Calculated properties

At the HSE06 level, Ni3Sb (I4/mmm, #139) shows a mean density of states in a window of roughly ±0.4 eV centred on E_F of 0.464 states/eV per atom.
According to HSE06, Mg2HgZn5Se8 (P3m1) has an average volume per atom of 24.7 Å3/atom.
According to PET-MAD-S 1.6 (machine-learned potential), TiNbWAl (P4mm, #99) (at a pressure of 5 GPa) has an average volume per atom of 15.9 Å3/atom.
At the PBEsol level, CsRbLi4BiSb (Pmm2) (at 4 GPa) (remark: without LO-TO splitting) shows a highest phonon wavenumber at q = 0 (without LO–TO splitting) of 437 cm^-1.
At the EAM (force field) level, MoNi3 (Pm-3n, #223) shows a lowest optical-branch frequency at the BZ center (negative for an imaginary mode) of 75.36 cm^-1.
At the r2SCAN level, BaAg2SiS3Se (Cm, #8) shows an enthalpy of formation of -1.05 eV per atom.
According to MACE-MPA-0 (machine-learned potential), orthorhombic AgAlO2 (remark: without LO-TO splitting) has a highest phonon wavenumber at q = 0 (without LO–TO splitting) of 814 cm^-1. Experimentally, AgAlO2 (3-layer polytype, R-3m) has a highest zone-centre phonon of 711 cm⁻¹ (powder, Raman).
At the MGGAC level, GdIr2Si2 (I4/mmm, #139) (ε_biax = +2% in the (001) plane) shows a mean density of states in a window of roughly ±0.4 eV centred on E_F of 0.299 states/eV per atom and a maximum atom-resolved spin moment of 6.885 Bohr magnetons.
According to HSE06, Al4SiC4 (P6_3mc, #186) (ε_biax = -1.5% in the (0001) plane) has a calculated lowest direct band-gap energy E_dir of 2.677 eV, an E_strained − E_unstrained of 8.048 meV/atom and an average in-plane stress (tensile positive) of -7.940 GPa. When unstrained Al4SiC4 (hexagonal wurtzite-type Al4SiC4, P63mc) is measured, the smallest direct gap is 3.2 eV (phase modulated spectroscopic ellipsometry).
At the HSE03 level, ScCo3B2 (P6/mmm, #191) (remark: doubtful: it relaxed to a cell whose proportions differ from the given one's by over 8%) shows an average volume per atom of 9.9 Å3/atom. When ScCo3B2 (P6/mmm) is measured, the volume is 10.23 Å³/atom (diffraction).
According to r2SCAN, BaZnGe (P6_3/mmc, #194) has an average volume per atom of 27.6 Å3/atom. As measured, it has a volume of 27.68 Å³/atom (diffraction).
At the PBEsol level, La2W4Pb3SiC2 (I4mm, #107) shows a Debye characteristic temperature from elastic data of 290.9 K.
At the r2SCANh level, AlBN2 (Pmc21) (-0.5% biaxial strain in the (001) plane) shows a calculated lowest direct band-gap energy E_dir of 6.084 eV.
At the LAK level, ZrTiBSe (P-6m2, #187) shows a mean density of states in a window of roughly ±0.2 eV centred on E_F of 0.469 states/eV per atom.
At the HSE06 level, high-temperature tetragonal NbPO5 (ε_biax = -0.8% in the (100) plane) shows a calculated lowest direct band-gap energy E_dir of 5.313 eV, an E_strained − E_unstrained of 1.107 meV/atom and an average in-plane stress (tensile positive) of -1.847 GPa.
At the rev-vdW-DF2 level, Al2SSe2 (Imm2) shows a harmonic average of the effective mass of holes over crystal directions of 1.197 m0, a Hill-averaged shear modulus G_H of 21.97 GPa, a Young's modulus (Voigt–Reuss–Hill average) of 54.39 GPa, a Poisson's ratio from the Hill-averaged bulk and shear moduli of 0.238 and a polycrystalline longitudinal sound velocity of 4.340 km/s.
At the MS-B86bl level, NaAlTe2 (R-3m, #166) shows a m_e* of 0.30 m0.
At the r2SCAN level, LaIr3Rh2 (P6/mmm) shows an enthalpy of formation of -0.38 eV per atom.
At the TASK level, chalcopyrite CuInS2 (I-42d) shows a calculated band gap E_g of 0.92 eV. In the lab, it shows a band gap of 1.5 eV (tetragonal, direct).
According to SevenNet-l3i5 (machine-learned potential), LuTeCl (P4/nmm, #129) (fixed CeTeCl cell) has a lowest optical-branch frequency at the BZ center (negative for an imaginary mode) of -53.65 cm^-1.
At the r2SCAN level, Mg2Pb2SnS5 (R3m, #160) (uniaxially strained by +2.4% along [0001]) (remark: without LO-TO splitting) shows a highest phonon wavenumber at q = 0 (without LO–TO splitting) of 326 cm^-1.
According to PET-OMAD-S (machine-learned potential), Pb3CdTe4 (C2/m) has an enthalpy of formation of -0.34 eV per atom.
According to PBEsol, ordered Ta0.2Nb0.8 (R-3m, #166) has a C33 of 235.0 GPa, a C44 of 53.85 GPa, a Poisson's ratio from the Hill-averaged bulk and shear moduli of 0.396, a polycrystalline longitudinal sound velocity of 4.823 km/s, a S-wave velocity of the polycrystalline material of 2.004 km/s and a Debye characteristic temperature from elastic data of 259.8 K. As measured, Ta0.2Nb0.8 (alloy, Im-3m) has a Debye temperature of 257 K (calorimetric, low-temperature specific heat).
According to r2SCAN, Sr2Ga2Al2TeS7 (Cm, #8) (+2.4% [100] uniaxial strain, lateral dimensions fixed) has a static dielectric constant ε_0 of 9.8.